DFT results

compound  space group  system  theory  remark  result  expt.
AuLi2Mg3  P-3m1, no. 164  -1.5% biaxial strain in the (10-10) plane  PBEsol  -  lattice parameter c 5.648 Å; ρ 4.495 g/cm3; mean distance to the closest neighbouring atom 2.745 Å; distance from lithium to the closest atom in its first coordination shell 2.705 Å; longest Li bond length in the first coordination shell 3.430 Å; out-of-plane strain ε⊥ for the (10-10) orientation 0.825 %  -
ordered Ba0.5Sr0.5O  R-3m, no. 166  -  r²SCAN  -  lowest zone-center optical phonon frequency (negative if imaginary) 77.36 cm^-1; one-third of the trace of the high-frequency dielectric tensor 3.739  -
AlBiO4  P3121, no. 152  -  revTPSS  -  calculated smallest direct gap 1.451 eV  -
LiNa2S3  Amm2, no. 38  -  SCAN  doubtful: it includes the strain energy of another functional's geometry  formation energy from the elements -1.0 eV/atom  -
FePd4  R-3m, no. 166  -  MACE-MPA-0 (machine-learned potential)  without LO-TO splitting  highest optical phonon frequency at Γ 254 cm^-1  -
ordered Ge0.25Si0.75  R3m, no. 160  +1.5% biaxial strain in the (0001) plane  GFN1-xTB (tight binding)  without LO-TO splitting  highest optical phonon frequency at Γ 418 cm^-1  Ge0.25Si0.75 (diamond-type random alloy, Fd-3m): highest zone-centre phonon = 502 cm⁻¹ (film, 300 K, Raman scattering)
N4NbTaTi2  P2/m, no. 10  -  PET-MAD-S 1.6 (machine-learned potential)  -  volume per atom 10 A^3/atom  -
B2FeNi3  Fmm2, no. 42  +0.75% biaxial strain in the (100) plane  PBEsol  -  magnetic moment per atom 0.4 Bohr magnetons per atom  -
B2Co5CrTa2  P4/mbm, no. 127  -  PBE  -  maximum spin magnetic moment on a single atom 2.230 μ_B  -
HfN2V  P4/mmm, no. 123  -  SevenNet-0 (machine-learned potential)  -  B0 287 GPa  -
PbSiCSn  R3m  -  rev-vdW-DF2  -  density of states within about 0.2 eV of the Fermi energy 0.376 states/eV per atom; mean Fermi velocity ⟨vF⟩ 7.980 10⁵ m/s  -
Cu2LiNaSe2  Immm, no. 71  -  PBEsol  -  cell parameter a 5.480 Å; cell length b 10.12 Å; lattice parameter c 10.81 Å; ρ 3.491 g/cm3; mean distance to the closest neighbouring atom 2.396 Å; distance from copper to the closest atom in its first coordination shell 2.243 Å  -
Ba2O6TaY  Fm-3m, no. 225  -  PBEsol  -  ρ 7.141 g/cm3; mean distance to the closest neighbouring atom 2.211 Å; cell parameter a 8.415 Å; mean distance d_avg of the 6 nearest atoms from the Ta site 1.991 Å  a = 8.423 Å (powder, X-ray diffraction)
PbFe2ZrO6  R3  -  LDA  -  maximum spin magnetic moment on a single atom 3.632 μ_B  -
Ni  I4/mmm, no. 139  -  LDA  -  density of states within about 0.2 eV of the Fermi energy 1.632 states/eV per atom; mean Fermi velocity ⟨vF⟩ 2.922 10⁵ m/s; maximum spin magnetic moment on a single atom 0.462 μ_B  Ni (Fm-3m): ordered moment = 0.6 μB (for Ni, reduced to saturation at 0 K)
CdGa2O4 spinel  -  -  r²SCAN  -  lowest zone-center optical phonon frequency (negative if imaginary) 133.9 cm^-1; one-third of the trace of the high-frequency dielectric tensor 4.107; directionally averaged long-wavelength refractive index 2.027; optical anisotropy Δn (ne − no) 0.000  -
AlGaO3  Pm-3m, no. 221  on the lattice of InAlO3  PBEsol  -  Voigt-Reuss-Hill Poisson ratio ν_VRH 0.323; longitudinal wave velocity of the polycrystalline aggregate 7.098 km s⁻¹; polycrystalline shear wave velocity 3.627 km s⁻¹; θD from the mean sound velocity 562.5 K  -
Hg4SSeTe2  Aem2, no. 39  -  PBEsol  -  longest Te bond length in the first coordination shell 2.819 Å  -
PtS2Se2Zr  -  nanosheet, +3% uniaxial strain along a shortest lattice vector  MS2  -  hole effective mass mh* harmonically averaged over directions 0.560 m_0; ΔE vs. the undeformed cell 7.655 meV/atom; uniaxial stress (tension positive) 2.317 N/m  -
Al2InN5Sc2  R-3m, no. 166  -3.6% biaxial strain in the (11-20) plane  PBE  -  electron band mass 0.41 m_0  -
ordered Mg0.75Zn0.25O  Cmmm, no. 65  -  PBE  doubtful: it includes the strain energy of another functional's geometry  formation energy from the elements -2.3 eV/atom  -
Al3N2P  P3m1, no. 156  on the lattice of Ga3N2P  LAK  -  density of states within about 0.4 eV of the Fermi energy 0.030 states/eV per atom  -
Al2GaP3  Cc  -  PBE  -  calculated energy band gap 1.7 eV  -
C6NbSi5  P3m1, no. 156  -  GFN1-xTB (tight binding)  -  lowest zone-center optical phonon frequency (negative if imaginary) 77.06 cm^-1  -